First-principles data

Task: estimate the GGA-PBE result for orthorhombic W2Ni3B5 (No. 44).
Answer: total magnetic moment per atom 0.0 μB/atom

Q: What does PBE+U give for monoclinic Ba3FeTa2O9 (No. 12)?
A: The total magnetic moment per atom is 0.3 μB/atom.

Q: What does r²SCAN give for orthorhombic MnSnBi (No. 69) (-2.25% biaxial strain in the (010) plane, other dimensions held)?
A: The total magnetic moment per atom is 1.1 μB/atom.

Task: estimate the PBE+U result for monoclinic Eu2Cu9Mn3As7 (No. 6).
Answer: total magnetic moment per atom 0.5 μB/atom

Task: estimate the GGA-PBEsol result for rhombohedral Fe3Au3O8 (No. 155) (-3% biaxial strain in the (0001) plane).
Answer: total magnetic moment per atom 0.6 μB/atom

Q: What does LDA give for orthorhombic MnFeCo3Pd3 (No. 47) (on the lattice of MnFeCo3Ni3) (remark: doubtful)?
A: The total magnetic moment per atom is 0.7 μB/atom.

Q: What does GGA-PBE give for tetragonal LiCr2InF8 (No. 97) (spins ferromagnetic)?
A: The total magnetic moment per atom is 0.7 μB/atom.

Q: What does GGA-PBE give for cubic Hf4IrNi (No. 216)?
A: The total magnetic moment per atom is 0.0 μB/atom.

Task: estimate the GGA-PBEsol result for tetragonal CaMnAsBi (No. 139).
Answer: total magnetic moment per atom 0.0 μB/atom

Task: estimate the PW91 result for monoclinic ZrVSe4 (No. 7) (+0.8% biaxial strain in the (001) plane).
Answer: total magnetic moment per atom 0.2 μB/atom

Q: What does GGA-PBE give for orthorhombic WVO4 (No. 65) (+2.4% uniaxial strain along [100])?
A: The total magnetic moment per atom is 0.3 μB/atom.

Task: estimate the PBE+U result for calcite-type iron borate (remark: not the ground state).
Answer: total magnetic moment per atom 1.0 μB/atom

Task: estimate the GGA-PBE result for rhombohedral Co3Cu3Al2 (No. 166).
Answer: total magnetic moment per atom 0.5 μB/atom

Q: What does r²SCAN give for Sc2V2GeSi (P4mm)?
A: The total magnetic moment per atom is 0.2 μB/atom.

Q: What does LDA give for MnB2 (P6/mmm) (+3% biaxial strain in the (0001) plane)?
A: The total magnetic moment per atom is 0.0 μB/atom.
When unstrained MnB2 (AlB2 type, P6/mmm) is measured, the saturation moment per atom is 0.0833 μB (bulk magnetic measurements).

Q: What does GGA-PBE give for hexagonal Li2MnV3O8 (No. 186)?
A: The total magnetic moment per atom is 0.6 μB/atom.

Task: estimate the LDA+U result for rhombohedral CrFeO3 (No. 161) (-1% biaxial strain in the (0001) plane).
Answer: total magnetic moment per atom 0.0 μB/atom

Task: estimate the GGA-PBEsol result for tetragonal CePd2Si2 (No. 139).
Answer: total magnetic moment per atom 0.1 μB/atom

Task: estimate the r²SCAN result for CoAl2O4 (Fd-3m) (+3.6% biaxial strain in the (001) plane).
Answer: total magnetic moment per atom 0.0 μB/atom

Q: What does LDA give for cubic nickel (No. 225)?
A: The total magnetic moment per atom is 0.6 μB/atom.
Experimentally, Ni (Fm-3m) has a saturation moment per atom of 0.61 μB (fcc, 0 K).

Q: What does GGA-PBE give for tetragonal PbMnSe2 (No. 141) (on the lattice of CaMnSe2)?
A: The total magnetic moment per atom is 0.0 μB/atom.

Q: What does LDA give for FeNbSe4 (P2/m) (at 3 GPa)?
A: The total magnetic moment per atom is 0.1 μB/atom.

Task: estimate the GGA-PBE result for hexagonal V3Fe12Al (No. 187).
Answer: total magnetic moment per atom 1.1 μB/atom

Q: What does r²SCAN give for B2 GdMg?
A: The total magnetic moment per atom is 4.0 μB/atom.
In experiments on it, the net moment is 2.5 μB/atom (roughly, the net moment of a canted state, at a low temperature, by magnetisation measurements).